Computed values

We ran DFT (PBE) on hcp Hf in P63/mmc (+3% shear strain between [0001] and [11-20]) and found that its calculated band gap is 0.0 eV. As measured, unstrained Hf (P63/mmc) has a band gap of 0 eV (a metal, no gap).
When Janus SnSSe in #156 ((0001) biaxial strain, ε = +2%) is calculated with PBEsol+D3(BJ), the volume is 23 Å³/atom.